Simulation summary

Formula  Space group  Functional  Atomic volume [Å³/atom]  experiment
MoSe2  P-3m1  rev-vdW-DF2  20.3  -
Zr2Pt2S3Se5  Pm  r²SCAN+rVV10  22.5  -
NiAg3  P63/mmc  vdW-DF2  17.9  -
cadmium cyanamide  R-3m  optPBE-vdW  13.8  volume = 13.10 Å³/atom (diffraction)